Calculated properties

With rigid-ion Morse (force field), we obtain for ZrGeO4 (space group Pmn21) a volume per atom of 11.1 Å³/atom. In experiments on ZrGeO4 (I41/a), the volume is 10.41 Å³/atom (diffraction).